When Zr2Ir2BiSb [P-4m2] is calculated with DFT-r2SCAN, the lowest zone-center optical phonon frequency (negative if imaginary) is 93.32 cm^-1.
We ran WC on MoRh2Cu [Pmmm] and found that its N(E) within ~0.2 eV of EF is 0.632 states/eV per atom and its ⟨vF⟩ is 5.122 10⁵ m/s.
We ran DFT-HSE06 on Ti3TaNi2 [Fmm2] and found that its volume is 14.7 A^3/atom.
We ran DFT-r2SCAN on hcp Ru [P63/mmc] (-1% uniaxial strain along [1-100]) and found that its volume is 13.4 A^3/atom. Experiment gives unstrained Ru (P63/mmc) a volume of 13.55 Å³/atom (diffraction).